Calculated properties

Calculations on MoPt2 (Immm) (-3% [010] uniaxial strain) with HSE06 yield a volume of 14.8 Å³/atom. As measured, unstrained MoPt2 (Immm) has a volume of 14.77 Å³/atom (diffraction).

Calculations on VSi5C6 (P3m1) with PET-OMat-S (machine-learned potential) yield a volume of 10.7 Å³/atom.

With LDA, we obtain for RbK2H2F (I4/mmm) (+0.75% biaxial strain parallel to (001)) a volume of 20.1 Å³/atom.

Calculations on magnesium oxide (MgO) with PBEsol yield a volume of 9.4 Å³/atom. Experimentally, MgO (Fm-3m) has a volume of 9.34 Å³/atom (diffraction).

With PET-OMAD-S (machine-learned potential), we obtain for Sc4Cu3Ru (Im-3m) a volume of 16.3 Å³/atom.

Calculations on In2BNP2 (Cm) with HSE06 yield a volume of 16.9 Å³/atom.

With optB88-vdW, we obtain for Ti2HfSn (Cmcm) a volume of 19.1 Å³/atom.

With MACE-MPA-0 (machine-learned potential), we obtain for Ti2CoAl8 (P4/mmm) a volume of 15.3 Å³/atom.

With GFN1-xTB (tight binding), we obtain for AlB3As4 (R3m) (under an applied pressure of 4 GPa) a volume of 14.6 Å³/atom.

Calculations on FeB-type MnB (Pnma) (+2% biaxial strain in the (100) plane) with r2SCAN yield a volume of 8.5 Å³/atom. In the lab, unstrained MnB (Pnma) shows a volume of 8.58 Å³/atom (diffraction).

With r2SCAN, we obtain for Pt7Pd (Fm-3m) a volume of 15.2 Å³/atom.

With r2SCAN, we obtain for Ba2AgAuAs2 (P-6m2) a volume of 27.7 Å³/atom.

Calculations on PbSi4C (Imm2) (-1.2% [010] uniaxial strain) with LDA yield a volume of 18.6 Å³/atom.

With GFN1-xTB (tight binding), we obtain for Be3ZnSe4 (P-43m) (under an applied pressure of 12 GPa) a volume of 16.6 Å³/atom.

Calculations on AlB2-type ZrB2 (P6/mmm) with r2SCAN yield a volume of 10.3 Å³/atom. As measured, it has a volume of 10.18 Å³/atom (diffraction).

Calculations on TiSi4C5 (I-4m2) with mBEEF yield a volume of 10.8 Å³/atom.

With MEAM (force field), we obtain for palladium (Pd) (+0.75% biaxial strain parallel to (111)) a volume of 14.8 Å³/atom. As measured, unstrained Pd (Fm-3m) has a volume of 14.75 Å³/atom (diffraction).

With r2SCAN, we obtain for Ti2CoGa (F-43m) (remark: doubtful) a volume of 14.1 Å³/atom.

Calculations on Rb4Li2BiSb (Amm2) (-3% [001] uniaxial strain) with PBEsol yield a volume of 38.7 Å³/atom.

Calculations on Li2SiS3 (Cmc21) with HSE06 yield a volume of 19.5 Å³/atom.

Calculations on CN (Pnnm) with PET-OMat-S (machine-learned potential) yield a volume of 6.3 Å³/atom.

With r2SCAN, we obtain for Mg6Ga3Si2Ge (C2) (-0.8% biaxial strain parallel to (001)) a volume of 19.1 Å³/atom.

Calculations on CdGa2Se2Te2 (C2) with r2SCAN yield a volume of 29.5 Å³/atom.

Calculations on BaAgIBr2 (C2/m) with PBEsol yield a volume of 34.8 Å³/atom.

Calculations on PNO2F6 (Cmmm) (under an applied pressure of 2 GPa) with r2SCAN+D3(BJ) yield a volume of 10.7 Å³/atom.

Calculations on InAl4SbAs4 (R3m) with PET-OMAD-S (machine-learned potential) yield a volume of 25.1 Å³/atom.

Calculations on TiRuRhAl (Imm2) with BEEF-vdW yield a volume of 14.2 Å³/atom.

With optB88-vdW, we obtain for CdSbCl (P21/m) a volume of 30.2 Å³/atom.

With r2SCAN+D3(BJ)+SOC, we obtain for ordered Ga0.6Al0.4Sb (I-4m2) a volume of 28.7 Å³/atom.

With PBEsol, we obtain for Cs2CaH2F2 (I4/mmm) (under an applied pressure of 1 GPa) a volume of 21.1 Å³/atom.

With PET-MAD-S 1.6 (machine-learned potential), we obtain for Ag2Cu2TiTe4 (I-42m) (+0.75% biaxial strain parallel to (001)) a volume of 26.9 Å³/atom.

Calculations on Sc2Br4ICl (Cm) with sX-LDA yield a volume of 30.2 Å³/atom.